At the DFT (LDA) level, cubic BaFeO3 (treated as non-magnetic) shows an energy relative to the ferromagnetic start of 804.6 meV per Fe atom. At the DFT-PBEsol level, α-CsPbBr3 shows a bulk modulus of 21 GPa. Experiment gives CsPbBr3 (Pnma) a bulk modulus of 15.5 GPa. According to MACE-MPA-0 (machine-learned potential), trigonal SnSi5 (P3m1) has an elastic constant C44 of 30.84 GPa. According to DFT-PBE, rhombohedral BaPb3S2Se2 (R-3m) has a formation energy of -0.90 eV per atom. At the DFT (LDA) level, hexagonal SnNbTe4 (P-6m2) (external pressure of 4 GPa) shows a density of states within about 0.2 eV of the Fermi level of 0.885 states/eV per atom. At the rSCAN level, a two-dimensional crystal of PtSSe (constrained to the SnSSe lattice) (remark: doubtful) shows an electron affinity of 5.16 eV. According to PET-OMAD-S (machine-learned potential), fcc Pt (external pressure of 5 GPa) has a volume of 14.7 Å³ per atom. In the lab, Pt (Fm-3m) at ambient pressure shows a volume of 15.08 Å³/atom (diffraction). According to DFT-PBEsol, monoclinic TiNbMoSi6 (P2) has a density of states within about 0.2 eV of the Fermi level of 0.337 states/eV per atom. According to MACE-MPA-0 (machine-learned potential), trigonal CaCd3Zn2O6 (P3m1) has an elastic constant C44 of 16.56 GPa. At the SevenNet-l3i5 (machine-learned potential) level, MgZnGe2O6 (R3) (-2.4% uniaxial strain along [11-20], other dimensions held) shows an energy relative to the unstrained cell of 6.027 meV/atom and a uniaxial stress, positive in tension of -7.990 GPa. According to PET-MAD-S 1.6+D3(BJ) (machine-learned potential), orthorhombic In7NP6 (Imm2) has a volume of 23.7 Å³ per atom. According to DFT-PBE, Mg14ZnSn (Amm2) has a density of 2.432 g/cm³, a mean distance to the nearest neighbour of 3.115 Å, a lattice constant a of 10.24 Å, a lattice constant b of 6.373 Å, a lattice constant c of 10.98 Å and a mean distance from the Sn site to its 12 nearest neighbours of 3.154 Å. At the LAK level, monoclinic ZrTiGe2 (P2/m) shows a volume of 18.2 Å³ per atom. At the rSCAN level, TaWS3Se (P3m1) (+2% biaxial strain in the (0001) plane) shows a density of states within about 0.2 eV of the Fermi level of 0.403 states/eV per atom. At the B3LYP level, trigonal MoWSSe3 (P3m1) (under uniaxial strain of +1.5% in the [0001] direction) shows a computed band gap of 1.73 eV. According to HSE06@PBE, tetragonal ZnSn3O4 (P4mm) has a computed smallest direct gap of 2.257 eV.